Calculated properties

Al3NP2 in C222, No. 21 by GGA-PBEsol => G_Hill 57.05 GPa, modulus of elasticity (Hill average) 146.2 GPa, Poisson's ratio from the Hill-averaged bulk and shear moduli 0.281, empirically estimated Vickers hardness 8.614 GPa, polycrystalline longitudinal sound velocity 8.427 km/s, speed of sound (shear waves, polycrystal) 4.647 km/s
rubidium cadmium chloride Rb3Cd2Cl7 in I4/mmm, No. 139 by SevenNet-0 (machine-learned potential) => G_Hill 7.21 GPa, modulus of elasticity (Hill average) 19.49 GPa, single-crystal elastic constant C11 38.45 GPa, single-crystal elastic constant C12 12.97 GPa, single-crystal elastic constant C13 14.84 GPa, single-crystal elastic constant C33 35.25 GPa
Ba2AgAuSb2 in Pc by PET-MAD-S 1.6 (machine-learned potential) => G_Hill 26.06 GPa, modulus of elasticity (Hill average) 65.72 GPa, maximum zone-centre phonon frequency ω_max of the modelled cell 155.7 cm-1, excess enthalpy over a mechanical mixture of I41md BaAgSb and I41md BaAuSb 1.758 meV atom⁻¹, Poisson's ratio from the Hill-averaged bulk and shear moduli 0.261, polycrystalline longitudinal sound velocity 3.351 km/s
yttrium zinc telluride Y2Zn2Te in P-6m2, No. 187 by PET-OMat-S (machine-learned potential) => G_Hill 34.67 GPa, modulus of elasticity (Hill average) 87.15 GPa, single-crystal elastic constant C11 109.8 GPa, single-crystal elastic constant C12 35.14 GPa, single-crystal elastic constant C13 43.32 GPa, single-crystal elastic constant C33 78.58 GPa
barium calcium lead selenide Ba2CaPbSe4 in P2/m, No. 10 by GGA-PBEsol => G_Hill 25.00 GPa, modulus of elasticity (Hill average) 63.44 GPa, Poisson's ratio from the Hill-averaged bulk and shear moduli 0.269, polycrystalline longitudinal sound velocity 3.748 km/s, speed of sound (shear waves, polycrystal) 2.107 km/s
intermetallic Au8Sn in I4/mmm, No. 139 by PET-OMat-S (machine-learned potential) => G_Hill 6.19 GPa, modulus of elasticity (Hill average) 18.23 GPa, single-crystal elastic constant C11 133.2 GPa, single-crystal elastic constant C12 107.8 GPa, single-crystal elastic constant C13 110.0 GPa, single-crystal elastic constant C33 124.2 GPa
cubic perovskite CsVF3 by GAM => G_Hill 34.39 GPa, modulus of elasticity (Hill average) 87.41 GPa, largest atomic spin magnetic moment 2.735 Bohr magnetons, Poisson's ratio from the Hill-averaged bulk and shear moduli 0.271, polycrystalline longitudinal sound velocity 4.768 km/s, speed of sound (shear waves, polycrystal) 2.673 km/s
Sr2CdPAs in P21/m, No. 11 by MACE-MPA-0 (machine-learned potential) => G_Hill 16.97 GPa, modulus of elasticity (Hill average) 44.88 GPa, maximum zone-centre phonon frequency ω_max of the modelled cell 262.7 cm-1, Poisson's ratio from the Hill-averaged bulk and shear moduli 0.322, polycrystalline longitudinal sound velocity 3.788 km/s, speed of sound (shear waves, polycrystal) 1.940 km/s
Ga2B2As3Sb in Cm, No. 8 by GGA-PBEsol => G_Hill 55.60 GPa, modulus of elasticity (Hill average) 137.4 GPa, Poisson's ratio from the Hill-averaged bulk and shear moduli 0.236, empirically estimated Vickers hardness 8.396 GPa, polycrystalline longitudinal sound velocity 5.365 km/s, speed of sound (shear waves, polycrystal) 3.155 km/s
BaCdS2O8 in R-3, No. 148 by GGA-PBEsol => G_Hill 27.21 GPa, modulus of elasticity (Hill average) 70.14 GPa, single-crystal elastic constant C11 100.5 GPa, single-crystal elastic constant C12 40.35 GPa, single-crystal elastic constant C13 40.93 GPa
Ge4S5O3 in P1 by GGA-PBEsol => G_Hill 16.86 GPa, modulus of elasticity (Hill average) 39.41 GPa, maximum zone-centre phonon frequency ω_max of the modelled cell 791.2 cm-1, excess enthalpy over a mechanical mixture of P41212 GeO2 and P41212 GeS2 51.30 meV atom⁻¹, Poisson's ratio from the Hill-averaged bulk and shear moduli 0.169, polycrystalline longitudinal sound velocity 3.538 km/s
TaV5 in Cmmm by MACE-MPA-0 (machine-learned potential) => G_Hill 25.20 GPa, modulus of elasticity (Hill average) 72.13 GPa, Poisson's ratio from the Hill-averaged bulk and shear moduli 0.431, polycrystalline longitudinal sound velocity 4.958 km/s, speed of sound (shear waves, polycrystal) 1.724 km/s, elastic Debye temperature θ_D 240.8 K
Y2OH4 in R-3m by MACE-MPA-0 (machine-learned potential) => G_Hill 65.72 GPa, modulus of elasticity (Hill average) 164.0 GPa, single-crystal elastic constant C11 223.6 GPa, single-crystal elastic constant C12 87.02 GPa, single-crystal elastic constant C13 39.78 GPa, single-crystal elastic constant C33 203.9 GPa
intermetallic NaCaBi in F-43m, No. 216 by PET-OMat-S+D3(BJ) (machine-learned potential) => G_Hill 14.22 GPa, modulus of elasticity (Hill average) 35.91 GPa, single-crystal elastic constant C11 43.75 GPa, single-crystal elastic constant C12 15.98 GPa, single-crystal elastic constant C44 14.44 GPa, Poisson's ratio from the Hill-averaged bulk and shear moduli 0.263
BiSbV2O8 in P2 by GGA-PBEsol => G_Hill 17.49 GPa, modulus of elasticity (Hill average) 39.14 GPa, maximum zone-centre phonon frequency ω_max of the modelled cell 881.9 cm-1, excess enthalpy over a mechanical mixture of C2 BiVO4 and C2 SbVO4 5.412 meV atom⁻¹, polycrystalline longitudinal sound velocity 2.858 km/s, speed of sound (shear waves, polycrystal) 1.880 km/s
HfNbRuZn in I4/mmm by PET-OMAD-S (machine-learned potential) => G_Hill 47.83 GPa, modulus of elasticity (Hill average) 130.5 GPa, maximum zone-centre phonon frequency ω_max of the modelled cell 226.9 cm-1, excess enthalpy over a mechanical mixture of P4/mmm Hf2RuZn and P4/mmm Nb2RuZn 40.64 meV atom⁻¹, Poisson's ratio from the Hill-averaged bulk and shear moduli 0.365, polycrystalline longitudinal sound velocity 4.481 km/s
Cd4Zn3S5Te2 in R3m, No. 160 by GGA-PBEsol => G_Hill 18.22 GPa, modulus of elasticity (Hill average) 49.35 GPa, single-crystal elastic constant C11 81.55 GPa, single-crystal elastic constant C12 40.50 GPa, single-crystal elastic constant C13 39.67 GPa, single-crystal elastic constant C33 109.4 GPa
intermetallic MgLaSn in P63/mmc, No. 194 by SevenNet-0 (machine-learned potential) => G_Hill 15.90 GPa, modulus of elasticity (Hill average) 42.76 GPa, single-crystal elastic constant C11 85.00 GPa, single-crystal elastic constant C12 49.03 GPa, single-crystal elastic constant C13 36.81 GPa, single-crystal elastic constant C33 41.35 GPa
intermetallic Sr2CuGa3 in Pmm2, No. 25 by PET-OMAD-S (machine-learned potential) => G_Hill 20.09 GPa, modulus of elasticity (Hill average) 52.08 GPa, Poisson's ratio from the Hill-averaged bulk and shear moduli 0.296, polycrystalline longitudinal sound velocity 3.685 km/s, speed of sound (shear waves, polycrystal) 1.982 km/s, elastic Debye temperature θ_D 227.6 K
Ti3VC2Ge2 in P3m1, No. 156 by MACE-MPA-0 (machine-learned potential) => G_Hill 104.0 GPa, modulus of elasticity (Hill average) 259.0 GPa, single-crystal elastic constant C11 310.8 GPa, single-crystal elastic constant C12 102.3 GPa, single-crystal elastic constant C13 107.4 GPa, single-crystal elastic constant C33 273.3 GPa
Al3PBi2 in P3m1, No. 156 by PET-OMAD-S (machine-learned potential) => G_Hill 22.75 GPa, modulus of elasticity (Hill average) 59.34 GPa, single-crystal elastic constant C11 80.81 GPa, single-crystal elastic constant C12 35.89 GPa, single-crystal elastic constant C13 30.72 GPa, single-crystal elastic constant C33 98.88 GPa
Ga3B2As4Sb in R3m by PET-MAD-S 1.6 (machine-learned potential) => G_Hill 49.00 GPa, modulus of elasticity (Hill average) 121.6 GPa, single-crystal elastic constant C11 138.6 GPa, single-crystal elastic constant C12 38.50 GPa, single-crystal elastic constant C13 42.83 GPa, single-crystal elastic constant C33 184.3 GPa
PbGe2Si2 in Imm2, No. 44 by PET-OMAD-S (machine-learned potential) => G_Hill 26.76 GPa, modulus of elasticity (Hill average) 69.81 GPa, Poisson's ratio from the Hill-averaged bulk and shear moduli 0.304, polycrystalline longitudinal sound velocity 4.156 km/s, speed of sound (shear waves, polycrystal) 2.204 km/s, elastic Debye temperature θ_D 252.1 K
Pd9Ag2Au in P-3m1 by PET-OMat-S (machine-learned potential) => G_Hill 44.54 GPa, modulus of elasticity (Hill average) 121.7 GPa, maximum zone-centre phonon frequency ω_max of the modelled cell 200.8 cm-1, excess enthalpy over a mechanical mixture of Pm-3m Pd3Ag and Pm-3m Pd3Au -1.721 meV atom⁻¹, Poisson's ratio from the Hill-averaged bulk and shear moduli 0.366, polycrystalline longitudinal sound velocity 4.204 km/s
zirconium tin carbide ZrSnC2 in P3m1, No. 156 by PET-OMAD-S (machine-learned potential) => G_Hill 50.33 GPa, modulus of elasticity (Hill average) 134.5 GPa, single-crystal elastic constant C11 229.4 GPa, single-crystal elastic constant C12 113.8 GPa, single-crystal elastic constant C13 91.38 GPa, single-crystal elastic constant C33 193.2 GPa
La6Sc2SO in Fm-3m by MACE-MPA-0 (machine-learned potential) => G_Hill 26.48 GPa, modulus of elasticity (Hill average) 67.90 GPa, maximum zone-centre phonon frequency ω_max of the modelled cell 290.1 cm-1, Poisson's ratio from the Hill-averaged bulk and shear moduli 0.282, polycrystalline longitudinal sound velocity 4.023 km/s, speed of sound (shear waves, polycrystal) 2.217 km/s
IrZn2 in P-62m by PET-MAD-S 1.6 (machine-learned potential) => G_Hill 29.65 GPa, modulus of elasticity (Hill average) 83.41 GPa, single-crystal elastic constant C11 229.9 GPa, single-crystal elastic constant C12 160.2 GPa, single-crystal elastic constant C13 101.3 GPa, single-crystal elastic constant C33 184.4 GPa
MgLuPdAg in F-43m by SevenNet-0 (machine-learned potential) => G_Hill 15.10 GPa, modulus of elasticity (Hill average) 42.49 GPa, Poisson's ratio from the Hill-averaged bulk and shear moduli 0.407, polycrystalline longitudinal sound velocity 3.310 km/s, speed of sound (shear waves, polycrystal) 1.312 km/s, elastic Debye temperature θ_D 164.2 K
SrGeS2 in R-3m, No. 166 by PET-OMat-S (machine-learned potential) => G_Hill 33.76 GPa, modulus of elasticity (Hill average) 84.02 GPa, single-crystal elastic constant C11 93.75 GPa, single-crystal elastic constant C12 27.90 GPa, single-crystal elastic constant C13 39.60 GPa, single-crystal elastic constant C33 91.89 GPa
Cd4ZnS5 in I-4m2 by PET-OMat-S+D3(BJ) (machine-learned potential) => G_Hill 18.22 GPa, modulus of elasticity (Hill average) 49.78 GPa, single-crystal elastic constant C11 91.56 GPa, single-crystal elastic constant C12 37.10 GPa, single-crystal elastic constant C13 55.39 GPa, single-crystal elastic constant C33 77.17 GPa
GaAl3BAs5 in R3m, No. 160 by GGA-PBEsol => G_Hill 43.08 GPa, modulus of elasticity (Hill average) 109.0 GPa, single-crystal elastic constant C11 135.1 GPa, single-crystal elastic constant C12 48.15 GPa, single-crystal elastic constant C13 40.91 GPa
barium tin sulfide BaSnS2 in Pm, No. 6 by PET-OMAD-S (machine-learned potential) => G_Hill 21.10 GPa, modulus of elasticity (Hill average) 53.71 GPa, Poisson's ratio from the Hill-averaged bulk and shear moduli 0.273, polycrystalline longitudinal sound velocity 3.706 km/s, speed of sound (shear waves, polycrystal) 2.071 km/s, elastic Debye temperature θ_D 228.8 K; vs measured: BaSnS2 (monoclinic, P21/c): Debye temperature = 198 K (powder, calorimetric, heat capacity)